Cu₂ZnSiTeS₃ [P1]
functional: HSE06+D3
V/N: 19.3 Å³/atom

corkite (PbFe₃(PO₄)(SO₄)(OH)₆)
functional: r²SCAN+U
V/N: 10.0 Å³/atom
lab value: volume 9.90 Å³/atom (diffraction)